DFT results

At the r²SCAN0 level, an oxygen dopant on a bromine site in ordered KBr<sub>0.75</sub>Cl<sub>0.25</sub> (space group No. 229) (1 out of 12) (remark: doubtful) shows a theoretical max. energy gap near E<sub>F</sub> of 4.959 eV. At the HSE level, a fluorine dopant on an oxygen site (site 1 of 3) in ScLuAl<sub>2</sub>O<sub>6</sub> (scandium lutetium aluminum oxide) (space group No. 164) (1 out of 18) shows a theoretical max. energy gap near E<sub>F</sub> of 5.255 eV, a theoretical HOMO-LUMO gap of 0.000 eV, a total spin magnetic moment of the cell of 0.985 Bohr magnetons and a largest local magnetic moment (spin contribution) of 0.189 Bohr magnetons. At the r²SCAN level, a thallium dopant on a lead site in Pb<sub>2</sub>ZrTiO<sub>6</sub> (lead zirconium titanium oxide) (space group No. 25) (1 out of 8) shows a theoretical max. energy gap near E<sub>F</sub> of 2.328 eV and a theoretical HOMO-LUMO gap of 0.000 eV. According to r²SCAN, a lead dopant on a vanadium site in TiVO<sub>3</sub> (titanium vanadium oxide) (space group No. 161) (12.5% Pb doping) (remark: not the ground state) has a theoretical max. energy gap near E<sub>F</sub> of 0.260 eV and a theoretical HOMO-LUMO gap of 0.260 eV. At the LAK level, ordered AlP<sub>0.5</sub>As<sub>0.5</sub> (space group No. 160) shows a theoretical max. energy gap near E<sub>F</sub> of 2.132 eV and a theoretical HOMO-LUMO gap of 2.132 eV. At the HSE06@PBE level, a neutral oxygen interstitial defect in Si<sub>2</sub>GeN<sub>4</sub> (space group No. 11) (28-atom simulation cell) shows a theoretical max. energy gap near E<sub>F</sub> of 5.172 eV and a theoretical HOMO-LUMO gap of 5.172 eV. At the HSE06@PBE level, Li2HfMoO6 (space group R3) shows a theoretical max. energy gap near E<sub>F</sub> of 4.372 eV and a theoretical HOMO-LUMO gap of 4.372 eV. According to HSE, a bismuth dopant on a tellurium site (site 2 of 3) in a sheet of ordered Sb<sub>2</sub>Se<sub>1.5</sub>Te<sub>1.5</sub> (8.33% Bi doping) has a theoretical max. energy gap near E<sub>F</sub> of 0.674 eV, a theoretical HOMO-LUMO gap of 0.246 eV and a largest local magnetic moment (spin contribution) of 0.107 Bohr magnetons. At the HSE06@PBE level, a neutral O interstitial in In3GaSe4 (space group P3m1) (32-atom cell) shows a theoretical max. energy gap near E<sub>F</sub> of 1.154 eV and a theoretical HOMO-LUMO gap of 1.154 eV. At the PBE0@PBE level, a neutral Ta vacancy in NaGeTaO5 (space group C2/c) (32-atom cell) (remark: doubtful) shows a theoretical max. energy gap near E<sub>F</sub> of 2.429 eV. According to GGA-PBE, TaNbO<sub>5</sub> (tantalum niobium oxide) (space group No. 11) has a theoretical max. energy gap near E<sub>F</sub> of 2.281 eV and a theoretical HOMO-LUMO gap of 2.281 eV. At the HSE06@PBE level, a two-dimensional structure of MoSeTe shows a theoretical max. energy gap near E<sub>F</sub> of 1.770 eV and a theoretical HOMO-LUMO gap of 1.770 eV. At the HSE06@PBE level, Ta substituting for Nb in a sheet of NbReS4 (25% Ta) shows a theoretical max. energy gap near E<sub>F</sub> of 1.899 eV and a theoretical HOMO-LUMO gap of 1.899 eV. At the PBE+D3 level, Ga5Al3As8 (space group P3m1) shows a theoretical max. energy gap near E<sub>F</sub> of 0.477 eV and a theoretical HOMO-LUMO gap of 0.477 eV. According to PBE0@PBE, a neutral vacancy on the sulfur sublattice in a sheet of ordered GeS<sub>0.5</sub>Se<sub>0.5</sub> (32-atom simulation cell) has a theoretical max. energy gap near E<sub>F</sub> of 1.724 eV and a theoretical HOMO-LUMO gap of 1.724 eV. At the GGA-PBEsol level, a neutral vacancy on the selenium sublattice (next to 2 Bi and 4 Sb) in a sheet of BiSb<sub>3</sub>Se<sub>2</sub>Te<sub>4</sub> (20-atom simulation cell) shows a theoretical max. energy gap near E<sub>F</sub> of 0.311 eV and a theoretical HOMO-LUMO gap of 0.299 eV. According to LDA, a zinc dopant on an aluminum site (next to 3 As and 1 P) in In<sub>2</sub>Al<sub>2</sub>P<sub>3</sub>As (space group No. 160) (1 out of 8) has a theoretical max. energy gap near E<sub>F</sub> of 0.913 eV and a theoretical HOMO-LUMO gap of 0.000 eV. In experiments on undoped Si (cubic, Fd-3m), the band gap is 1.11 eV. According to HSE, a neutral lattice vacancy in Si (32-atom simulation cell) has a theoretical max. energy gap near E<sub>F</sub> of 0.276 eV and a theoretical HOMO-LUMO gap of 0.000 eV. In experiments on KTa0.5Nb0.5O3 (alloy), the band gap is 3.6 eV. According to RPBE, K<sub>2</sub>TaNbO<sub>6</sub> (potassium tantalum niobium oxide) (space group No. 225) has a theoretical max. energy gap near E<sub>F</sub> of 1.857 eV and a theoretical HOMO-LUMO gap of 1.857 eV. According to GGA-PBEsol, a neutral vacancy on the zinc sublattice (site 3 of 3) in ordered ZnS<sub>0.6</sub>Te<sub>0.4</sub> (space group No. 5) (40-atom simulation cell) has a theoretical max. energy gap near E<sub>F</sub> of 0.744 eV and a theoretical HOMO-LUMO gap of 0.744 eV. According to HSE, a neutral hydrogen interstitial defect in ordered NaCl<sub>0.8</sub>Br<sub>0.2</sub> (space group No. 166) (30-atom simulation cell) has a theoretical max. energy gap near E<sub>F</sub> of 3.118 eV, a theoretical HOMO-LUMO gap of 3.118 eV, a total spin magnetic moment of the cell of 1 Bohr magnetons and a largest local magnetic moment (spin contribution) of 0.333 Bohr magnetons. According to HSE, a nickel dopant on a silver site (site 2 of 2) in K<sub>2</sub>Ag<sub>2</sub>SiGeO<sub>6</sub> (space group No. 5) (1 out of 6) has a theoretical max. energy gap near E<sub>F</sub> of 1.827 eV, a theoretical HOMO-LUMO gap of 1.827 eV, a total spin magnetic moment of the cell of 1 Bohr magnetons and a largest local magnetic moment (spin contribution) of 0.914 Bohr magnetons. Measurements on Mg0.5Zn0.5O (alloy) find a band gap of 4.5 eV (film, metastable solid solution). According to HSE, ordered Mg<sub>0.5</sub>Zn<sub>0.5</sub>O (space group No. 156) has a theoretical max. energy gap near E<sub>F</sub> of 3.364 eV and a theoretical HOMO-LUMO gap of 3.364 eV. At the GGA-PBEsol level, CaLaAlO<sub>4</sub> (calcium lanthanum aluminum oxide) (space group No. 107) shows a theoretical max. energy gap near E<sub>F</sub> of 2.969 eV and a theoretical HOMO-LUMO gap of 2.969 eV. According to LAK, F substituting for O in OICl (space group R-3) (1 in 12) has a theoretical max. energy gap near E<sub>F</sub> of 1.210 eV and a theoretical HOMO-LUMO gap of 0.000 eV. At the HSE level, an arsenic dopant on a sulfur site (site 2 of 4) in WMo<sub>3</sub>S<sub>4</sub>Se<sub>4</sub> (space group No. 156) (25% As doping) shows a theoretical max. energy gap near E<sub>F</sub> of 0.467 eV and a theoretical HOMO-LUMO gap of 0.000 eV. As measured, undoped GaP0.6As0.4 (alloy, F-43m) has a band gap of 2.1 eV (300 K). At the rSCAN level, a neutral vacancy on the gallium sublattice (site 1 of 5) in ordered GaP<sub>0.6</sub>As<sub>0.4</sub> (space group No. 8) (30-atom simulation cell) (remark: doubtful: the moment doesn't fit the electron count, so bands are partly filled on this k-mesh) shows a theoretical max. energy gap near E<sub>F</sub> of 0.692 eV and a theoretical HOMO-LUMO gap of 0.000 eV. As measured, unstrained GaP (phase not stated) has a band gap of 2.26 eV (indirect, approximate). According to GGA-PBE, GaP (gallium phosphide) (space group No. 119) (biaxially strained by +2.4% in the (001) plane) has a theoretical max. energy gap near E<sub>F</sub> of 1.204 eV and a theoretical HOMO-LUMO gap of 1.204 eV. At the r²SCAN level, In<sub>6</sub>P<sub>5</sub>As (space group No. 21) shows a theoretical max. energy gap near E<sub>F</sub> of 0.857 eV and a theoretical HOMO-LUMO gap of 0.857 eV. At the PBE+D3 level, BaSnF6 (space group R-3) shows a theoretical max. energy gap near E<sub>F</sub> of 5.771 eV and a theoretical HOMO-LUMO gap of 5.771 eV. At the r²SCAN level, a neutral vacancy on the indium sublattice (site 1 of 2) in InGaAlN<sub>3</sub> (indium gallium aluminum nitride) (space group No. 8) (24-atom simulation cell) shows a theoretical max. energy gap near E<sub>F</sub> of 0.552 eV and a theoretical HOMO-LUMO gap of 0.552 eV. At the PBE+D3(BJ) level, As substituting for Te (site 3 of 3) in a sheet of Al2TeSe (16.7% As) shows a theoretical max. energy gap near E<sub>F</sub> of 1.202 eV and a theoretical HOMO-LUMO gap of 0.119 eV.